Task: estimate the DFT-LDA result for AgAsBr4 in P2/m, monoclinic (under 1 GPa).
Answer: unit-cell parameter a 6.097 Å, cell parameter along the b axis 3.824 Å, c-axis length 6.566 Å, calculated density 5.455 g/cm3, mean nearest-neighbour distance 2.633 Å and average distance from the As site to its 6 nearest neighbors 2.639 Å

Q: What does DFT (PBEsol) give for Mn2SSe in P-6m2 (+2% uniaxial strain along [1-100])?
A: The magnetic moment per atom is 0.00 Bohr magnetons per atom.

Task: estimate the DFT (PBEsol) result for rock-salt TaC in Fm-3m, cubic.
Answer: calculated density 14.60 g/cm3, mean nearest-neighbour distance 2.222 Å, unit-cell parameter a 4.445 Å and average distance from the Ta site to its 6 nearest neighbors 2.222 Å
Experimentally, it has a density of 14.65 g/cm³ (NaCl type, X-ray) and a = 4.456 Å.

Q: What does DFT (PBEsol) give for CaZnO2 in P-4m2 (-1.5% biaxial strain in the (001) plane)?
A: The volume per atom is 13.1 Å3/atom.

Q: What does DFT (PBE) give for GaAlO3 (gallium aluminum oxide) in R32, rhombohedral (+2.4% uniaxial deformation along [0001])?
A: The calculated energy band gap is 3.60 eV.
In the lab, GaAlO3 (alloy, R-3c) shows a band gap of 6.45 eV (film, XPS energy-loss onset).

Task: estimate the DFT (PBEsol) result for the Pt-Ag compound PtAg3 in Pm-3m, cubic (remark: doubtful).
Answer: calculated density 13.39 g/cm3

Q: What does DFT (PBE) give for Cd3Ga2SnO8 (cadmium gallium tin oxide) in Cm, monoclinic (ε_biax = +2% in the (100) plane)?
A: The strain-induced change in total energy is 5.384 meV atom⁻¹ and the mean in-plane normal stress in the tension-positive convention is 3.278 GPa.

Task: estimate the DFT-LDA result for ScKH2F2 in R3m (remark: doubtful: it includes the strain energy of another functional's geometry).
Answer: formation enthalpy -2.08 eV per atom

Q: What does PET-OMat-S (machine-learned potential) give for Al8As7Sb in Pm?
A: The Hill shear modulus is 38.43 GPa, the Young's modulus (Voigt–Reuss–Hill average) is 96.43 GPa, the Poisson's ratio (Hill) is 0.255, the Vickers hardness H_V from an empirical formula is 5.802 GPa, the polycrystalline P-wave velocity is 5.633 km/s and the transverse wave speed c_T in a polycrystalline solid is 3.232 km/s.

Q: What does DFT (r2SCAN) give for LaIr3 in R-3m (+2% uniaxial strain along [1-100]) (remark: doubtful: the cells may differ in a second way, such as a distortion that only some of them made, so their differences needn't come from the stated change)?
A: The near-Fermi-level density of states (DOS, window half-width ≈ 0.4 eV) is 0.823 states/eV per atom, the strain-induced change in total energy is 2.047 meV atom⁻¹ and the uniaxial stress σ (positive in tension) is 2.996 GPa.

Q: What does DFT-LDA give for MgTe3 (magnesium telluride) in P-421m, tetragonal?
A: The calculated energy band gap is 0.39 eV.

Task: estimate the DFT (PBEsol) result for KCrAs2S7 in C2, monoclinic (ε_biax = +0.8% in the (001) plane) (remark: doubtful).
Answer: m_h* (harmonic average over directions) 3.130 m_0

Task: estimate the DFT (PBEsol) result for HfGe2TiO8 in C2/m, monoclinic.
Answer: calculated energy band gap 1.41 eV

Q: What does PET-OMat-S (machine-learned potential) give for YScInN3 (yttrium scandium indium nitride) in P3m1, trigonal (remark: without LO-TO splitting)?
A: The highest phonon wavenumber at q = 0 (without LO–TO splitting) is 575 cm⁻¹.

Q: What does PBE+D3(BJ) give for Al4Se3S in P3m1, trigonal (in the unit cell of Ga4Se3S) (remark: without LO-TO splitting)?
A: The highest phonon wavenumber at q = 0 (without LO–TO splitting) is 466 cm⁻¹.

Task: estimate the DFT (PBE) result for HfSi2N4 in R3m, rhombohedral (ε_biax = -1% in the (11-20) plane).
Answer: electron band mass 0.53 m_0